Crystal, Symmetry, System, Functional, Remark, Result, experimental value
MgAuZn, #63, -, r2SCAN+rVV10, -, density 9.19 g/cc; energy relative to competing phases -5 meV atom⁻¹; atomisation energy per atom 2.84 eV atom⁻¹; DOS at EF 0.29 per eV per atom, -
Sc6Sn2O, #225, -, r2SCAN+rVV10, -, cell volume per atom 20 Å³/atom, -
Fe2ScSe4, #2, -, r2SCAN, -, calculated band gap 0.3 eV, -
Mg3TeSe2, #9, -, r2SCAN+rVV10, -, bulk modulus B 46 GPa, -
GaZr4N3, P63/mmc, dilute Pb solute, r2SCAN, -, Pb solution enthalpy -0.20 eV; enthalpy of dissolution per Pb atom at saturation 0.03 eV; Pb impurity relaxation volume Ω_rel 6.4 Å^3, -
Ca2CoMoO6, #12, -, r2SCAN+U, -, magnetic moment 0.0 μB/atom, -
BeCdGe2P4, #82, -, r2SCAN, -, magnetic moment 0.0 μB/atom, -
ZrMoN2, #62, (103) facet, r2SCAN, -, WF 3.8 eV, -
Al2Se3 (dialuminum triselenide), #166, -, r2SCAN+D4, -, shear modulus of elasticity 24 GPa; elastic modulus (E) 60 GPa, -
La2MgRuO6, R-3, -, r2SCAN, -, density 6.77 g/cc; energy relative to competing phases 7 meV atom⁻¹; atomisation energy per atom 6.16 eV atom⁻¹, -
BaCaGdBiO6, #2, (1-11) facet, r2SCAN, -, E_surf 1.0 J m-2, -
AlB2-type zirconium boride, -, without spin polarization, r2SCAN, -, density 6.07 g/cc; atomisation energy per atom 7.07 eV atom⁻¹; DOS at EF 0.092 per eV per atom, "ZrB2 (P6/mmm): density 6.1 g/cm³ (pore-free), cohesive energy 484.15 kcal/mol, or 6.9983 eV per atom (derived from formation enthalpy at 298 K)"
K2Pb2Te3, #15, "neutral vacancy on the Te sublattice, Te-rich limit", r2SCAN+rVV10, -, ΔEf 2.3 eV, -
Zr5As2Te4, R-3m, (0001) surface, r2SCAN, "on (0001), O next to Zr, H to Te", final-state energy for H2O dissociation onto adjacent sites (r2SCAN) 1.00 eV, -
TiCr3Al2C2, #156, -, r2SCAN, -, bulk modulus B 154 GPa, -
NaAsF6 (sodium hexafluoroarsenate(V)), #225, -, r2SCAN with spin-orbit coupling, -, split-off energy Δ0 at the VBM in r²SCAN 0.034 eV; VBM spin splitting (r2SCAN) 0.000 meV; linear spin-splitting coefficient at the valence band maximum (r2SCAN) 0.00 eV Å; r2SCAN Rashba fraction of the VBM spin texture 0.00 %; r2SCAN spin splitting at the conduction band minimum 0.000 meV, -
Cd4MnTe5, I-4, -, "r2SCAN+rVV10, for its lowest face", -, E_surf 0.40 J m-2; ionisation energy (IE) for this crystal face 5.55 eV, -
Pt7InSi2, #139, -, r2SCAN, -, cell volume per atom 16 Å³/atom, -
RbZn4As3, P4/mmm, -, r2SCAN, -, magnetic moment 0.0 μB/atom, -
Ru2O5, C2/c, (310) surface, r2SCAN, -, WF 6.7 eV, -
Pd15InBi4, P4/mmm, -, MS2, -, density 12.78 g/cc; DOS at EF 0.56 per eV per atom, -
AgHg2BS4, #31, -, r2SCAN+rVV10, -, magnetic moment 0.0 μB/atom, -
Pt2Cu, P-3m1, -, r2SCAN, -, enthalpy of formation -0.1 eV atom⁻¹, -
Na2Pt3Sb, #166, -, r2SCAN, -, cell volume per atom 19 Å³/atom, -
B2 osmium monosilicide, -, -, LDA, -, cell volume per atom 12 Å³/atom, OsSi (P213): volume 13.22 Å³/atom (diffraction)
CeNiPb, #62, -, r2SCAN, -, bulk modulus B 70 GPa, -
LaPt4Ga6, #187, -, r2SCAN+rVV10, -, enthalpy of formation -0.8 eV atom⁻¹, -
TiV2O4, #12, -, r2SCAN+U, -, magnetic moment 0.0 μB/atom, -
Bi2InS4I, #12, -, r2SCAN+rVV10, -, magnetic moment 0.0 μB/atom, -
Sc5SiSe5, #12, (010) facet, r2SCAN, -, WF 3.9 eV, -
Hf3GaN, #63, -, PBEsol, -, bulk modulus B 170 GPa, -
AgZnGaSe3, #122, -, a fit to the RPA's screening (on r2SCAN's bands), -, range-separation parameter 1.21 Å⁻¹, -